Q: What does EAM (force field) give for monoclinic Co<sub>3</sub>PdNi<sub>4</sub> in C2/m, #12 ((100) biaxial strain, ε = -1%)?
A: The elastic strain energy is 1.324 meV/atom and the mean in-plane stress σ<sub>∥</sub> (positive = tensile) is -1.891 GPa.

Q: What does HSE06 give for triclinic FeRh<sub>2</sub>S<sub>4</sub> in P-1, #2 (remark: doubtful: the run may have ended in a false, metastable or unconverged electronic or spin state)?
A: The calculated VBM–CBM gap is 1.06 eV.

Task: estimate the GW (G₀W₀@r2SCAN) result for SrAg2SnS3Se in P1.
Answer: strong-absorption onset (α = 10 μm⁻¹) 2.889 eV, reflectance at 589 nm 21.63 %, 589 nm refractive index 2.739, k (589 nm) 0.018, 193 nm refractive index 2.354 and k (193 nm) 1.701

Task: estimate the PET-OMAD-S (machine-learned potential) result for rhombohedral Ga<sub>5</sub>NP<sub>2</sub>As<sub>2</sub> in R3m, #160.
Answer: volume 19.3 Å^3/atom

Task: estimate the OFR2 result for hexagonal CoSi<sub>2</sub> (cobalt disilicide) in P6/mmm, #191.
Answer: volume 12.1 Å^3/atom
When CoSi2 (Fm-3m) is measured, the volume is 12.87 Å³/atom (diffraction).

Q: What does PBEsol give for triclinic C<sub>6</sub>H<sub>28</sub>N<sub>6</sub>S<sub>6</sub>Si<sub>2</sub> in P-1, #2?
A: The compression modulus is 17 GPa.

Q: What does r2SCAN give for PbTiGe2O7 in C2?
A: The volume is 12.9 Å^3/atom.

Task: estimate the AM05 result for trigonal CdHg<sub>2</sub>ZnS<sub>4</sub> in P3m1, #156.
Answer: average electron effective mass 0.06 m_0

Task: estimate the PET-MAD-S 1.6 (machine-learned potential) result for hexagonal Nb<sub>4</sub>GaC<sub>3</sub> in P6<sub>3</sub>/mmc, #194 ((0001) biaxial strain, ε = +0.8%).
Answer: volume 13.1 Å^3/atom

Task: estimate the SevenNet-l3i5 (machine-learned potential) result for tetragonal MgZn<sub>4</sub>STe<sub>4</sub> in I-4m2, #119.
Answer: Voigt–Reuss–Hill shear modulus 19.77 GPa, E<sub>Hill</sub> 52.00 GPa, elastic stiffness coefficient c<sub>11</sub> 77.94 GPa, elastic stiffness coefficient c<sub>12</sub> 22.48 GPa, elastic stiffness coefficient c<sub>13</sub> 39.21 GPa and elastic stiffness coefficient c<sub>33</sub> 63.48 GPa

Task: estimate the PBEsol result for trigonal In<sub>2</sub>Ga<sub>2</sub>P<sub>3</sub>As in P3m1, #156.
Answer: volume 23.3 Å^3/atom

Task: estimate the LDA result for SnAl2C in R-3m (on the lattice of GaAl2C).
Answer: density of states within about 0.2 eV of the Fermi energy 0.209 states/eV per atom and ⟨v<sub>F</sub>⟩ 11.17 10⁵ m/s

Task: estimate the r2SCAN result for rhombohedral Na<sub>4</sub>LiI<sub>5</sub> in R-3m, #166 ((11-20) biaxial strain, ε = +2%).
Answer: harmonic mean of the directional hole effective masses 0.914 m_0, elastic strain energy 2.530 meV/atom and mean in-plane stress σ<sub>∥</sub> (positive = tensile) 0.619 GPa

Task: estimate the r2SCAN+rVV10 result for pyrite-type manganese ditelluride in Pa-3, #205.
Answer: total magnetic moment per atom 1.65 μB/atom

Q: What does r2SCAN give for orthorhombic TiSi<sub>2</sub>O<sub>6</sub> in C222, #21?
A: The heat of formation is -3.10 eV per atom.

Task: estimate the r2SCAN+rVV10 result for beta-SnSe in Cmcm (-1.5% biaxial strain in the (001) plane).
Answer: elastic strain energy 2.671 meV/atom and mean in-plane stress σ<sub>∥</sub> (positive = tensile) -1.112 GPa